Simulation summary

We ran SevenNet-l3i5 (machine-learned potential) on Ti2CuC (space group P63/mmc) and found that its average volume per atom is 13 Å^3/atom.
When hexagonal close-packed Al (+1.6% uniaxial strain along [0001], other dimensions held) is calculated with HISS, the computed bandgap is 0.0 eV. Experimentally, unstrained Al (Fm-3m) has a band gap of 0 eV (a metal, no gap).
We ran rMS-RPBEl on Pd2InF8 (space group C2/m) (+1% uniaxial strain along [010]) and found that its density of states within about 0.4 eV of the Fermi energy is 0.218 states/eV per atom.
We ran SevenNet-0 (machine-learned potential) on InAu2 (space group I4/mcm, no. 140) and found that its Hill shear modulus is 13.42 GPa, its modulus of elasticity (Hill average) is 38.13 GPa, its elastic constant C11 is 118.2 GPa, its elastic constant C12 is 96.01 GPa, its elastic constant C13 is 62.24 GPa and its elastic constant C33 is 82.52 GPa.
When PbSrO2 (space group Pmmn, no. 59) (on the lattice of SrSnO2) is calculated with DFT-PBEsol, the computed smallest direct gap is 1.306 eV.
We ran DFT-r2SCAN on Mg2Si2Bi3Sb (space group C2, no. 5) and found that its incompressibility is 42 GPa.
When Mg3ZnSr3Si2 (space group P-62m, no. 189) (on the lattice of Sr3ZnAl3Si2) is calculated with HISS, the computed bandgap is 0.0 eV.
When AgTi6Sb2 (space group P-62m, no. 189) is calculated with HISS+SOC, the average volume per atom is 18 Å^3/atom.
We ran MACE-MPA-0 (machine-learned potential) on TaRu3 (space group I4/mmm) and found that its average volume per atom is 15 Å^3/atom.
We ran DFT-PBEsol on wurtzite SiC (+0.8% biaxial strain in the (11-20) plane) and found that its total energy per atom referenced to zero strain is 2.262 meV/atom and its average in-plane normal stress (+ tensile, − compressive) is 4.334 GPa.
We ran DFT-r2SCAN on CaSiF6 (space group Fm-3m) (remark: doubtful) and found that its harmonic mean of the directional hole effective masses is 4.828 mₑ.
When Cu4FeS4 (space group I-42m, no. 121) (+2% uniaxial strain along [001]) is calculated with DFT-PBEsol, the lowest zone-centre optic mode frequency (negative when imaginary) is 85.67 cm^-1.
We ran PET-OMat-S (machine-learned potential) on ordered MgSe0.5Te0.5 (space group R-3m, no. 166) (-0.5% uniaxial strain along [1-100]) and found that its total energy per atom referenced to zero strain is 0.171 meV/atom and its axial stress under uniaxial loading (tensile positive) is -0.450 GPa.
When V3ZrP2 (space group I4mm, no. 107) is calculated with DFT-r2SCAN, the average volume per atom is 14 Å^3/atom.
We ran MACE-MPA-0 (machine-learned potential) on GaZnY2 (space group P4/mmm, no. 123) and found that its formation energy from the elements is -0.5 eV/atom.
When BaCuZnGa2 (space group I-4m2) (on the lattice of BaAuZnGa2) is calculated with DFT-r2SCAN, the mean nearest-neighbor separation is 2.788 Å and the average distance from the Cu site to its 4 nearest neighbors is 2.608 Å.
When SrAg2GaGe (space group Imm2) is calculated with DFT-r2SCAN, the average volume per atom is 22 Å^3/atom.
When ordered CsLaS0.5Se1.5 (space group P3m1, no. 156) is calculated with PET-MAD-S 1.6 (machine-learned potential), the lowest zone-centre optic mode frequency (negative when imaginary) is 32.43 cm^-1.
When Al2In5P4As3 (space group R3m, no. 160) (+1.6% biaxial strain in the (0001) plane) is calculated with WC, the computed bandgap is 0.5 eV.
We ran DFT-PBEsol on NaYSSe (space group R3m) and found that its Debye temperature ΘD from the average sound velocity is 312.3 K.
We ran DFT-HSE06 on WV4Ti (space group F-43m, no. 216) (+2% biaxial strain in the (001) plane) and found that its computed bandgap is 0.0 eV.
When rock-salt InSe (space group Fm-3m) (+1.5% biaxial strain in the (001) plane) is calculated with vdW-DF3-opt2 (remark: doubtful: the k-mesh, or the interpolation on it, may be too coarse; without LO-TO splitting), the maximum zone-center phonon frequency (no LO-TO splitting) is 116 cm^-1. Experimentally, unstrained InSe (gamma (layered), R3m) has a highest zone-centre phonon of 227 cm⁻¹ (Raman).
We ran MS-PBEl on CrTa5 (space group P-3m1, no. 164) and found that its density of states within about 0.2 eV of the Fermi energy is 1.129 states/eV per atom.
We ran SCAN on L12 Pd3Pt (-2% biaxial strain in the (001) plane) (remark: doubtful) and found that its mean Fermi speed is 2.725 10⁵ m/s.